Calculated properties

GGA-PBE gives a two-dimensional (2D) nanosheet of Sn2PtS2Se4 (strained +3.2% along both in-plane axes) an E_strain of 20.93 meV atom⁻¹ and a mean normal membrane stress (tension positive) of 2.365 N/m. optB88-vdW predicts that Si7Ge4Sn3 in Cm, No. 8 has a harmonic average of the effective mass of holes over crystal directions of 0.086 m_e, a G_VRH of 46.27 GPa, an E_Hill of 110.9 GPa, a ν (Hill average) of 0.198 and a Vickers hardness (empirical model) of 6.986 GPa. DFT-LDA gives Ca2Pb3SnSb2 in P-4m2, No. 115 (shear strain of +1.5% between the [110] and [001] directions) a density of states N(E) averaged over approximately E_F ± 0.2 eV of 0.555 states/eV per atom. mBJ gives Mg3Y2As4 in P-43m, No. 215 a calculated electronic band gap of 1.85 eV. GGA-PBEsol gives Ti2TaMoSe8 in Pmm2, No. 25 (biaxial ε_∥ = -1.2%, (010) plane) a density of states N(E) averaged over approximately E_F ± 0.4 eV of 0.487 states/eV per atom. Stillinger-Weber (force field) predicts that Cd2Zn2Se3Te in Pmm2 (+1.2% shear strain between [001] and [010]) has an E_strain of 0.412 meV atom⁻¹ and a τ_shear of 0.415 GPa. r2SCAN+D3(BJ) predicts that WMoS2Se2 in Cm has a calculated lowest direct band-gap energy E_dir of 1.612 eV. In experiments on WMoS2Se2 (alloy, P63/mmc), the optical gap is 1.74 eV (nanostructure, UV-Vis absorbance). PBE0@PBE gives ordered K0.5Li0.5TaO3 in C2, No. 5 (biaxial ε_∥ = -1%, (010) plane) a calculated electronic band gap of 6.86 eV. GGA-PBE predicts that Fe3Co2Ni in P-3m1, No. 164 has a ΔE_f of -0.01 eV atom⁻¹. GFN1-xTB (tight binding) predicts that TaW3S8 in Cm, No. 8 (biaxial ε_∥ = +2%, (100) plane) has an average volume per atom of 17.1 Å³ per atom. GGA-PBEsol predicts that MnFeAs in P4/nmm, No. 129 (biaxial ε_∥ = +1.5%, (001) plane) has an average volume per atom of 13.1 Å³ per atom. When unstrained MnFeAs (P4/nmm) is measured, the volume is 14.00 Å³/atom (diffraction). SCAN predicts that Sr2RuNbO6 in P4/mmm, No. 123 has a density of states N(E) averaged over approximately E_F ± 0.2 eV of 0.470 states/eV per atom and a maximum local spin moment of 0.001 Bohr magnetons. PBE0@PBE gives RbPbI2Br in P4/mmm, No. 123 (at p = 2 GPa) a calculated lowest direct band-gap energy E_dir of 2.347 eV. revPBE gives ZrV3N4 in Cmmm, No. 65 (remark: not the ground state; doubtful) a density of states N(E) averaged over approximately E_F ± 0.2 eV of 0.688 states/eV per atom, a DOS spin polarization near E_F of 36.54 % and a maximum local spin moment of 1.074 Bohr magnetons. DFT-LDA gives FePdOSe in Pm, No. 6 a ΔE_f of -0.56 eV atom⁻¹. SevenNet-0 (machine-learned potential) gives Ba6SnPbO2 in Fm-3m, No. 225 a speed of sound (longitudinal, polycrystalline) of 3.311 km s⁻¹, an aggregate shear-wave velocity V_S of 1.656 km s⁻¹ and a Θ_D (elastic) of 170.7 K. GGA-PBE gives YTaTe4 in P-6m2, No. 187 (at p = 1.5 GPa) an average volume per atom of 29.9 Å³ per atom. HSE predicts that GaBNAs in Pmn21, No. 31 (same cell size and shape as GaBNP) has a calculated lowest direct band-gap energy E_dir of 1.899 eV. rVV10 predicts that SnSO4 in Pnma has a first-shell O bond distance (max.) of 1.517 Å. PET-MAD-S 1.6+D3(BJ) (machine-learned potential) predicts that AlBN2 in P-4m2, No. 115 (shear strain of +2.4% between the [100] and [001] directions) (remark: without LO-TO splitting) has a top zone-centre optical mode of 969 1/cm. GGA-PBEsol gives Ga3AlN4 in Amm2 (-1% uniaxial strain along [010]) a harmonic average of the effective mass of holes over crystal directions of 0.454 m_e, an E_strain of 1.044 meV atom⁻¹ and a stress along the uniaxial loading direction (positive for tension) of -2.925 GPa. optB88-vdW gives tungsten mononitride in P63mc, No. 186 (biaxial ε_∥ = +1.5%, (0001) plane) a density of states N(E) averaged over approximately E_F ± 0.2 eV of 0.687 states/eV per atom and an average band velocity magnitude at E_F of 3.833 10⁵ m/s. TPSS predicts that Al2NP in P-6m2 has a harmonic average of the effective mass of holes over crystal directions of 1.389 m_e. DFT-LDA gives KMnP in P4/nmm, No. 129 (biaxial ε_∥ = +3%, (001) plane) (remark: not the ground state) a magnetization M of 0.52 μ_B/atom. GGA-PBEsol gives ordered Mg0.25Zn0.75O in Amm2, No. 38 (uniaxial [010] strain of -3.6%) an E_strain of 5.910 meV atom⁻¹ and a stress along the uniaxial loading direction (positive for tension) of -4.375 GPa. PET-OMAD-S (machine-learned potential) gives PtPd in I41/amd an average volume per atom of 14.7 Å³ per atom. GGA-PBEsol predicts that ordered ScTa0.5Nb0.5O4 in I-4, No. 82 (biaxial ε_∥ = -1%, (001) plane) has an average volume per atom of 10.6 Å³ per atom. GGA-PBEsol predicts that ordered Sn0.5Si0.5O2 in P21/c, No. 14 (at p = 4 GPa) (remark: without LO-TO splitting) has a top zone-centre optical mode of 840 1/cm. PBE+D3(BJ) gives Ga2SeS in P63mc (remark: doubtful) a low-frequency dielectric constant of 9.5. DFT-LDA gives MgCdHgS3 in P3m1, No. 156 an elastic stiffness coefficient c13 of 48.76 GPa, an elastic stiffness coefficient c33 of 94.75 GPa, an elastic stiffness coefficient c44 of 13.73 GPa, a ν (Hill average) of 0.388, a speed of sound (longitudinal, polycrystalline) of 4.148 km s⁻¹ and an aggregate shear-wave velocity V_S of 1.776 km s⁻¹. GGA-PBEsol gives α-ThSi2-type calcium disilicide an average volume per atom of 20.0 Å³ per atom. Measurements on CaSi2 (P-3m1) find a volume of 22.25 Å³/atom (diffraction). MACE-MPA-0 (machine-learned potential) predicts that GeSi2O6 in C222, No. 21 has an average volume per atom of 14.8 Å³ per atom.